We ran WC on HfZr5VSb2 in Amm2 (remark: doubtful: it includes the strain energy of another functional's geometry) and found that its heat of formation is -0.42 eV per atom.
We ran DFT-PBEsol on Hf₂RuSi₂ in C2/m and found that its min. optical phonon freq. at Γ (imag. as negative) is 99.29 cm^-1.
When Hg₂Ge₂P₃As in C2 is calculated with DFT (LDA), the computed bandgap energy is 0.00 eV.
When InGaPSb(112̄0) surface in P3m1 (4.2 Å slab) is calculated with DFT (LDA), the CBM depth below vacuum is 4.07 eV.
When P substituting for S in a sheet of MoSSe (1 in 12) is calculated with DFT (r2SCAN) (remark: doubtful), the ionisation energy is 6.05 eV.
We ran DFT (r2SCAN) on FrPbCO₃F(112̄0) surface in P6̄m2 (10.8 Å slab) and found that its CBM depth below vacuum is 1.66 eV.
When a neutral P vacancy (VP) in Al₄P₂AsSb in Amm2 (vs. pure elements, 48 atoms/cell) is calculated with DFT (r2SCAN), the defect formation enthalpy ΔH_f is 4.02 eV.
We ran DFT (LDA) on the (101) surface of Ti4CoBi2 in I4/mcm (10.9 Å film) and found that its average DOS within approximately ±0.2 eV of the Fermi level is 1.159 states/eV per atom.
We ran HISS on RbGaSbH(112̄0) surface in P3m1 (10.9 Å slab) and found that its computed bandgap energy is 2.11 eV.
When HgZnO₂ in R3̄m is calculated with DFT-PBEsol (remark: doubtful), the hole eff. mass (directional harmonic avg.) is 1.240 m_e.
When a P-for-N substitution (PN) (next to 3 Mg, 1 Ti and 2 Zr) in Mg₂ZrTiN₄ in P2/m (1 out of 16) is calculated with hybrid DFT (HSE06), the substitution energy E_sub is 3.43 eV.
When HfIrRhSn in I4̄m2 is calculated with vdW-DF3-opt1, the heat of formation is -0.74 eV per atom.
We ran HSE12s on a thin film exposing the (110) face of Zr₃Ti₂Zn (around 9 angstroms thick, outermost titanium swapped out for manganese) and found that its computed bandgap energy is 0.00 eV.
We ran DFT-PBEsol on D019 MoRh₃ and found that its volume is 13.8 Å³/atom. Experimentally, it has a volume of 14.02 Å³/atom (diffraction).
When a neutral In vacancy (VIn) (site 1 of 7) in In₇PAs₄Sb₂ in R3m (vs. pure elements, 42 atoms/cell) is calculated with SevenNet-0+D3(BJ) (machine-learned potential), the defect formation enthalpy ΔH_f is 2.17 eV.
When BaSrAg₂Au₂Sn₂Se₈ in P2 is calculated with hybrid DFT (HSE06), the BaAgAuSnSe₄–SrAgAuSnSe₄ mixing energy (C2 endmembers as reference) is 1.105 meV/atom.
When the (100) surface of Ni4CuSn in C2/m (11.5 Å film) is calculated with DFT (r2SCAN), the specific surface energy is 2.20 J/m2.
We ran DFT-PBEsol on the (110) surface of MoCoSi in F-43m (5.8 Å film) and found that its average DOS within approximately ±0.2 eV of the Fermi level is 0.619 states/eV per atom and its maximum spin magnetic moment on a single atom is 0.000 μ_B.
When a thin film exposing the (100) face of Ba₂Ag (around 12 angstroms thick, outermost silver swapped out for zinc) is calculated with AM05, the average DOS within approximately ±0.2 eV of the Fermi level is 1.016 states/eV per atom.
We ran DFT-PBEsol on a 2D form of HfZr₃S₈ and found that its CBM depth below vacuum is 5.35 eV.
When Rh₃CuAl₂ in P4/mmm is calculated with r2SCAN+rVV10, the average DOS within approximately ±0.4 eV of the Fermi level is 0.539 states/eV per atom.
We ran hybrid DFT (HSE06) on CaCr₂Se₄ in P2/m and found that its computed maximum gap around the Fermi energy is 1.000 eV, its computed HOMO-LUMO energy gap ΔE_HL is 1.000 eV and its maximum spin magnetic moment on a single atom is 3.175 μ_B.
When neutral antisite Ti on the Sc sublattice (TiSc) in ScHf₂Zr₄Ti in P4/mmm (vs. pure elements, 32 atoms/cell) is calculated with hybrid DFT (HSE06) (remark: doubtful: it includes the strain energy of another functional's geometry), the defect formation enthalpy ΔH_f is 0.11 eV.
When a Si-for-Sb substitution (SiSb) in InSb (indium antimonide) in P3m1 (1 out of 18) is calculated with DFT (r2SCAN) (remark: doubtful), the substitution energy E_sub is 1.16 eV.
We ran DFT-PBEsol on Y₃Rh₂AuIn₃ in P6̄2m and found that its heat of formation is -0.76 eV per atom.
We ran DFT (r2SCAN) on a neutral Pd-on-Sr antisite (16-fold site) in Sr3Pd8Au in C2/m (36-atom cell) and found that its mean outward relaxation of the nearest neighbours around the defect is -0.051 Å and its maximum host-atom displacement is 0.287 Å.
When InGaAl₄As₆ in Cm is calculated with DFT (r2SCAN), the electron band mass is 0.11 m_e.
When a Si-for-N substitution (SiN) (site 1 of 3) in InAl₅N₃P₃ in P3m1 (1 out of 12) is calculated with BLYP (remark: doubtful: it includes the strain energy of another functional's geometry), the substitution energy E_sub is 3.27 eV.
We ran PET-OMAD-S (machine-learned potential) on the (100) surface of SrPd2P4 in I4/mmm (10.3 Å film) and found that its specific surface energy is 0.66 J/m2.
When Ca₅Pt₂ in C2/c is calculated with DFT (r2SCAN), the average DOS within approximately ±0.4 eV of the Fermi level is 0.519 states/eV per atom.
When a sheet of C3NH5Br in P-1 (2 layers) is calculated with r2SCAN+D3(BJ), the CBM depth below vacuum is 2.90 eV.
We ran HISS on a Ge-for-Al substitution (GeAl) in Sr₃Pt₄Al₄ in I4̄2m (1 out of 12) and found that its average DOS within approximately ±0.4 eV of the Fermi level is 0.319 states/eV per atom.